First-principles data

C₂H₈Li₂N₈O₈ (C2/c, No. 15) / r2SCAN+rVV10 shifted to the HSE06 gap / computed blueshift of the absorption onset from the bandgap: 0.09 eV / absorption threshold for vertical transitions at α = 10 μm⁻¹: 3.12 eV / direct-transition absorption coefficient α(589 nm): 0.00 per μm / ideal PCE at 0.5 μm absorber thickness (direct transitions only): 12.5 %
TlSrF5 (C2/c) / r2SCAN / V/N: 13 A^3/atom
Rb₂Mn(SeO₄)₂·6H₂O (P2₁/c, No. 14) / r2SCAN+U / Se 4p orbital occupancy per atom: 1.4 / centre of gravity of the occupied Se 4p states with respect to the top of the valence band: -6.45 eV / O 2p orbital occupancy per atom: 5.0 / centre of gravity of the occupied O 2p states with respect to the top of the valence band: -4.14 eV
HfPtSi (F4̄3m, No. 216) / r2SCAN / V/N: 19 A^3/atom [expt.: HfPtSi (Pnma): volume 15.91 Å³/atom (diffraction)]
La₃Ni₂Rh₇ (R3̄m, No. 166) / r2SCAN / V/N: 17 A^3/atom
MgIn₂ (P2/m, No. 10) / r2SCAN / interband ε2 at 3 eV: 4.9 / interband ε2 at 5 eV: 1.0
MgHf₄S₈ (C2/m, No. 12) / r2SCAN / Hf 5d orbital occupancy per atom: 2.8 / S 3p orbital occupancy per atom: 4.7 / barycentre of the filled part of the S 3p band referenced to the Fermi energy: -4.37 eV
VIrB₃ (Cmcm, No. 63) / r2SCAN / bare Drude plasma energy: 3.70 eV / minimum Drude plasma frequency over polarization directions: 2.55 eV / first (lowest) plasmon energy: 23.25 eV / solar absorptivity of the opaque material: 44 % / luminous transmittance T_lum for a 10 nm thin film: 22 % / hyperbolic bandwidth: 0.00 eV
Sc₂Ir₃Ga (P6₃/mmc, No. 194) / r2SCAN / computed band-gap energy (incl. SOC): 0.00 eV
TbAuSn (P6₃mc, No. 186) / r2SCAN / g(EF): 0.12 per eV per atom
NbFeRhPt (Pmmm) / r2SCAN / intraband plasma frequency: 4.40 eV / Fermi-surface rms average of vF: 5.61 ×10⁵ m/s / ρ0λ product: 15.7 ×10⁻¹⁶ Ω m² / smallest principal plasma frequency: 4.27 eV / max. plasma freq.: 4.50 eV / resistivity × MFP along the best axis: 14.2 ×10⁻¹⁶ Ω m²
Ca₅Si₂O₈(SO₄) (Pnma, No. 62) / r2SCAN shifted to the HSE06 gap / absorption threshold for vertical transitions at α = 1 μm⁻¹: 7.02 eV / computed blueshift of the absorption onset from the bandgap: 0.82 eV / absorption threshold for vertical transitions at α = 10 μm⁻¹: 8.00 eV / direct-transition absorption coefficient α(589 nm): 0.00 per μm / ideal PCE at 0.5 μm absorber thickness (direct transitions only): 0.0 %